Computed values

Calculations on InSbNP (space group P3m1) with PET-OMAD-S+D3(BJ) (machine-learned potential) yield a V/N of 20.4 Å³ per atom.
With revPBE, we obtain for FeAu7 (space group Im-3m) a V/N of 17.8 Å³ per atom.
With revTPSS, we obtain for In2GaP3 (space group P3m1) a V/N of 24.0 Å³ per atom.
With PBE+D3(BJ), we obtain for CuInCl$_4$ (space group C2/m, monoclinic) a V/N of 23.0 Å³ per atom.
Calculations on Ge3Si3N8 (space group P-6) (-0.75% biaxial strain in the (0001) plane) with PET-OMAD-S (machine-learned potential) yield a V/N of 11.2 Å³ per atom.
With PBEsol, we obtain for ordered HfSn$_{0.5}$Ge$_{0.5}$O$_4$ (space group Immm, orthorhombic) (under 10 GPa pressure) a V/N of 11.2 Å³ per atom.
With MACE-MPA-0 (machine-learned potential), we obtain for Ti4Ni4GeSi3 (space group Pm) a V/N of 13.5 Å³ per atom.
Calculations on Ti$_2$Fe$_4$O$_9$ (space group Cc, monoclinic) with PBE+U yield a V/N of 10.8 Å³ per atom.
Calculations on PbSb (space group P4/mmm, tetragonal) with r2SCAN+rVV10 yield a V/N of 30.9 Å³ per atom.
With r2SCAN, we obtain for LaLuO$_3$ (space group P3m1, trigonal) (-1% uniaxial deformation along [0001]) a V/N of 14.5 Å³ per atom.
With PET-OMAD-S (machine-learned potential), we obtain for BeSO$_4$ (space group I-4, tetragonal) (under 4 GPa pressure) a V/N of 10.7 Å³ per atom. When BeSO4 (I-4) at ambient pressure is measured, the volume is 11.59 Å³/atom (diffraction).
Calculations on ordered Mg$_{0.5}$Cd$_{0.5}$SnO$_3$ (space group R3, rhombohedral) (under 5 GPa pressure) with PBEsol yield a V/N of 11.7 Å³ per atom.
Calculations on ordered AlTe$_{0.5}$Se$_{0.5}$ (space group R3m, rhombohedral) with PBE+D3(BJ) yield a V/N of 27.5 Å³ per atom.
With r2SCAN, we obtain for OsRu$_3$B$_8$ (space group Amm2, orthorhombic) a V/N of 9.0 Å³ per atom.
Calculations on Ru$_5$NiGe$_3$Si$_3$ (space group Imm2, orthorhombic) with r2SCAN yield a V/N of 12.9 Å³ per atom.
With PBE, we obtain for cubic BaZrO$_3$ (under 6 GPa pressure) a V/N of 14.7 Å³ per atom. Experiment gives BaZrO3 (Pm-3m) at ambient pressure a volume of 14.73 Å³/atom (diffraction).
Calculations on As$_2$S$_3$ (space group R-3m, rhombohedral) with PET-MAD-S 1.6+D3(BJ) (machine-learned potential) yield a V/N of 20.3 Å³ per atom. In experiments on As2S3 (P21/c), the volume is 23.14 Å³/atom (diffraction).
Calculations on bcc Au with SCAN yield a V/N of 17.1 Å³ per atom. Measurements on Au (Fm-3m) find a volume of 16.88 Å³/atom (293 K, diffraction).
Calculations on Hf$_3$NbO$_8$ (space group Pmm2, orthorhombic) with PBEsol yield a V/N of 10.7 Å³ per atom.
Calculations on ordered Sn$_{0.25}$Ge$_{0.75}$Se (space group Pm, monoclinic) with rev-vdW-DF2 yield a V/N of 24.5 Å³ per atom.
Calculations on rutile NbO2 (space group P42/mnm) with PBEsol yield a V/N of 11.6 Å³ per atom. In the lab, NbO2 (I41/a) shows a volume of 11.72 Å³/atom (diffraction).
With PET-MAD-S 1.6 (machine-learned potential), we obtain for SrPbTi$_2$O$_6$ (space group P4/mmm, tetragonal) a V/N of 12.0 Å³ per atom.
With PBE, we obtain for Ag3BSe3 (space group R-3c) a V/N of 24.2 Å³ per atom.
With PBEsol, we obtain for Hf$_2$Au$_3$Ga$_3$ (space group Amm2, orthorhombic) (-0.8% uniaxial deformation along [001]) a V/N of 17.1 Å³ per atom.